Calculated properties

KMnTe₂ (I-4m2); r2SCAN; largest atomic moment 4.15 μB; magnetisation 0.35 T; size of the spin polarisation at Fermi level 100 %; lead of parallel spins over the best other order 33 meV per magnetic atom
TaMnCo2Sb2 (I-42d); r2SCAN; largest atomic moment 3.94 μB; magnetisation 0.45 T; size of the spin polarisation at Fermi level 100 %; lead of parallel spins over the best other order 63 meV per magnetic atom
iron(II) nitrate (Pbca); r2SCAN+U+rVV10; largest atomic moment 3.52 μB; magnetisation 0.44 T; lead of parallel spins over the best other order 1 meV per magnetic atom
Ti3O4 (C2/m); r2SCAN+U; largest atomic moment 0.92 μB; magnetisation 0.00 T; lead of parallel spins over the best other order -124 meV per magnetic atom
Sr5Co16Si8 (Cmmm); r2SCAN; largest atomic moment 1.90 μB; magnetisation 0.39 T; size of the spin polarisation at Fermi level 30 %; lead of parallel spins over the best other order 5 meV per magnetic atom
NiCo₃Te₈ (P2/m); r2SCAN; largest atomic moment 1.10 μB; magnetisation 0.07 T; size of the spin polarisation at Fermi level 32 %
Cr₃Si₅B (Pmmm); r2SCAN; largest atomic moment 1.96 μB; magnetisation 0.00 T; size of the spin polarisation at Fermi level 0.00 %; lead of parallel spins over the best other order -10 meV per magnetic atom
EuTiO3 (I4/mcm); r2SCAN; largest atomic moment 6.59 μB; magnetisation 0.00 T; lead of parallel spins over the best other order -5 meV per magnetic atom [experimental value: saturation moment per atom 1.346 μB (perovskite, slightly tetragonal at low temperature, powder, SQUID magnetometry)]